With HSEsol, we obtain for a two-dimensional structure of GaTe a calculated bandgap of 2.2 eV.

With DFT (r2SCAN), we obtain for NbMoN<sub>2</sub> [P-6m2] (applied [0001]–[1-100] shear of +4.5%) a calculated bandgap of 0.0 eV.

Calculations on InBa<sub>2</sub>NbO<sub>6</sub> [P4/mmm] (under 1.5 GPa pressure) with PBE0 yield a calculated bandgap of 2.0 eV.

With DFT (PBEsol), we obtain for Rb2OsBr6 [Fm-3m] a calculated bandgap of 0.0 eV.

Calculations on ZrAlB4 [Pmmm] (-1% biaxial strain in the (001) plane) with DFT-LDA yield a calculated bandgap of 0.0 eV.

With hybrid DFT (HSE06), we obtain for ordered GaP<sub>0.25</sub>As<sub>0.5</sub>Sb<sub>0.25</sub> [Pmm2] a calculated bandgap of 1.1 eV.

With mBJ, we obtain for ordered Ba<sub>0.5</sub>Sr<sub>0.5</sub>F<sub>2</sub> [P4/mmm] (-1% (100) biaxial strain) a calculated bandgap of 9.5 eV.

Measurements on Zr0.5Ti0.5O2 (alloy, Pbcn) find a band gap of 3.65 eV (diffuse reflectance at room temperature). Calculations on ordered Zr<sub>0.5</sub>Ti<sub>0.5</sub>O<sub>2</sub> [I-4m2] with WC yield a calculated bandgap of 2.2 eV.

Calculations on In<sub>3</sub>SbS<sub>2</sub>Se<sub>4</sub> [Cm] (ε_[100] = +1.5%, uniaxial) with DFT-LDA yield a calculated bandgap of 0.3 eV.

Calculations on a sheet of Cu2TeS4 with HSEsol (remark: doubtful: the step to a band edge, which was taken from another method's bands, may not hold here) yield a calculated bandgap of 1.3 eV.

Calculations on Al<sub>2</sub>CO [P-4m2] with HSEsol yield a calculated bandgap of 1.9 eV.

In the lab, K2PdBr4 (P4/mmm) shows an optical gap of 1.82 eV (single crystal, 8 K, optical absorption). With DFT (PBE), we obtain for K<sub>2</sub>PdBr<sub>4</sub> [P4/mmm] a calculated bandgap of 1.2 eV.